BiCd2VO6 (Cmc21): theory against experiment

Band gap: lab: 2.78 eV (powder, 295 K, diffuse reflectance) | calculated: DFT-r2SCAN 2.76 eV; DFT-HSE06 3.56 eV; G0W0 with spin-orbit coupling 3.88 eV; r2SCAN+rVV10 2.72 eV